Compound & Symmetry & Case & Method & Remark & Result & experiment \\
\hline
hexagonal Co$_{4}$NiPt & P$\bar{6}$, No. 174 & - & PBE & - & calculated density 11.49 g/cm³; energy relative to the most stable decomposition products 22 meV atom⁻¹; cohesive energy E$_{c}$ 5.11 eV atom⁻¹; total DOS at the Fermi energy 0.81 per eV per atom & - \\
Li2HfTeO6 & R3 & - & r²SCAN & - & volume 10.6 Å³/atom & - \\
orthorhombic Y$_{2}$FeGe$_{6}$ & Amm2, No. 38 & double counting: fixed, kelvin: 600 & PBEsol+DMFT at 600 K with a fixed double counting & - & magnetic-ion contribution to the states at the poorer edge of the DMFT gap (0 if there is no gap or a wide band sets it) 0.0 % & - \\
triclinic Lu$_{5}$Ga$_{3}$O$_{12}$ & P$\bar{1}$, No. 2 & - & HSE06 & - & theoretical minimum direct energy gap 5.57 eV; calculated density 9.32 g/cm³ & - \\
tetragonal MgTi$_{2}$O$_{4}$ & I4$_{1}$/a, No. 88 & - & r2SCAN+U+rVV10 & - & largest atom-resolved magnetic moment 0.66 Bohr magnetons; saturation magnetization 0.00 T; FM stabilisation energy against the most favourable competing order -11 meV per magnetic atom & - \\
hexagonal Cs$_{2}$KBi & P6$_{3}$/mmc, No. 194 & - & r2SCAN+rVV10 & - & bulk modulus B 11 GPa & - \\
cubic Zr$_{8}$Fe$_{4}$B & Fd$\bar{3}$m, No. 227 & - & PBEsol & - & formation enthalpy -0.11 eV atom⁻¹ & - \\
monoclinic LiMnF$_{4}$ & P2$_{1}$/c, No. 14 & - & r²SCAN & - & largest atom-resolved magnetic moment 3.22 Bohr magnetons; saturation magnetization 0.00 T; FM stabilisation energy against the most favourable competing order -1 meV per magnetic atom & - \\
Cs3Mn6Te8 & C2 & - & PBE & - & net spin moment 0.53 Bohr magnetons per atom & - \\
orthorhombic PbVO(BO$_{3}$) & Pnma, No. 62 & - & r²SCAN & the magnetic order is undecided & net spin moment 0.00 Bohr magnetons per atom & - \\
monoclinic Ba$_{4}$CuO$_{5}$ & P2$_{1}$/m, No. 11 & - & a learned potential, which relaxed it where DFT didn't & - & volume after relaxation with a machine-learning potential only 19.99 Å³/atom; E$_{form}$ (relaxed and evaluated with an ML potential) -2.344 eV atom⁻¹; energy above hull after MLIP-only relaxation 157 meV atom⁻¹ & - \\
CsAgF3 & I4/mcm & - & r²SCAN & - & volume 17.9 Å³/atom & volume 17.94 Å³/atom (diffraction) \\